Calculated properties

PBE+U predicts that Eu4PdGe12 (I4/mmm) has a lattice constant a of 9.018 Å and a lattice constant c of 8.874 Å.
GGA-PBE gives Al2NP (R3m) a lattice constant a of 3.483 Å, a lattice constant c of 17.48 Å, a density of 2.684 g/cm³, a mean distance to the nearest neighbour of 2.042 Å, a shortest distance from N to its first shell of neighbours of 1.913 Å and a longest distance from N to its first shell of neighbours of 2.078 Å.
GGA-PBEsol predicts that NbCoAl (Amm2) (under uniaxial strain of +0.5% in the [010] direction) has a lattice constant a of 7.862 Å, a lattice constant b of 5.002 Å, a lattice constant c of 8.366 Å, a density of 7.220 g/cm³, a mean distance to the nearest neighbour of 2.481 Å and a shortest distance from Nb to its first shell of neighbours of 2.671 Å.
GGA-PBEsol gives MnP-type nickel monosilicide (Pnma) (-1.2% (001) biaxial strain) a lattice constant a of 5.057 Å, a lattice constant b of 3.310 Å, a lattice constant c of 5.583 Å, a density of 6.168 g/cm³, a mean distance to the nearest neighbour of 2.256 Å and a shortest distance from Ni to its first shell of neighbours of 2.256 Å. Experimentally, NiSi (Pnma) has a = 5.173, b = 3.338, c = 5.605 Å (diffraction, on the paper's own axes). Experimentally, unstrained NiSi (B31 (MnP type), Pnma) has a density of 5.86 g/cm³.